Compound	Space group	System	experiment	Theory	Remark	Result
Nb₂RuC	P6₃/mmc	-	-	MACE-MPA-0 (machine-learned potential)	-	elastic tensor component C44 48.81 GPa; Poisson's ratio (Hill) 0.360; polycrystalline longitudinal sound velocity 5.968 km s⁻¹; polycrystalline transverse sound velocity 2.794 km s⁻¹; ΘD (elastic) 387.6 K
GaScInN₃	I4mm	-	-	PW91	doubtful: it includes the strain energy of another functional's geometry	formation energy from the elements -0.70 eV per atom
zinc-blende GaP	F-43m	-0.8% biaxial strain in the (001) plane	unstrained GaP (F-43m): hole mass 0.5 m_e (mean value)	PBE	-	harmonic average of the effective mass of holes over crystal directions 0.217 m_0; strain energy per atom 1.038 meV atom⁻¹; mean in-plane stress σ∥ (positive = tensile) -1.005 GPa
InI	Cmcm	at 2 GPa	-	LDA	-	harmonic average of the effective mass of holes over crystal directions 0.112 m_0
matlockite-type BaFCl	-	-	-	PBEsol	-	computed bandgap energy 5.23 eV
CdZnTe2	P3m1	-	-	PBEsol	-	G_VRH 17.33 GPa; isotropic Young's modulus in the Voigt–Reuss–Hill (VRH) scheme 46.09 GPa; elastic tensor component C11 67.62 GPa; elastic tensor component C12 34.47 GPa; elastic tensor component C13 28.92 GPa
KNbO₂	P6₃/mmc	-	-	LDA	-	harmonic average of the effective mass of holes over crystal directions 0.488 m_0; G_VRH 106.3 GPa; isotropic Young's modulus in the Voigt–Reuss–Hill (VRH) scheme 263.5 GPa; elastic tensor component C11 348.8 GPa; elastic tensor component C12 117.4 GPa
D022 HfAl₃	-	-	-	r2SCAN	-	ρλ figure of merit for basal-plane transport 14.86 10⁻¹⁶ Ω m²; ρ0 × λ (∥ c) 15.76 10⁻¹⁶ Ω m²
3C-SiC	F-43m	-2% uniaxial strain along [110]	unstrained SiC (F-43m): volume 10.35 Å³/atom (diffraction)	LDA	-	V/N 9.9 Å3/atom
NaGe3	Pm-3m	-	-	PET-OMAD-S (machine-learned potential)	without LO-TO splitting	highest Γ-point phonon frequency 235 1/cm
Ti₂CuAl	I4/mmm	-	-	MACE-MPA-0 (machine-learned potential)	-	bulk modulus B0 107 GPa
Ta₂NbCN₂	Amm2	-	-	PBEsol	-	bulk modulus B0 310 GPa
NiTi₂	P3̄m1	-	-	PBEsol	-	min. optical phonon freq. at Γ (imag. as negative) 105.6 1/cm
BN	P-6m2	-	-	GFN1-xTB (tight binding)	-	energy relative to wurtzite 92.61 meV atom⁻¹
YPt5	P6/mmm	-	-	revPBE	-	V/N 18.6 Å3/atom
LaAgSb₂	P4/nmm	-	Debye temperature 260 K (layered tetragonal Sb-square-net structure, single crystal, calorimetric, relaxation calorimetry)	PBEsol	-	elastic tensor component C44 39.30 GPa; Poisson's ratio (Hill) 0.284; polycrystalline longitudinal sound velocity 3.848 km s⁻¹; polycrystalline transverse sound velocity 2.114 km s⁻¹; ΘD (elastic) 238.4 K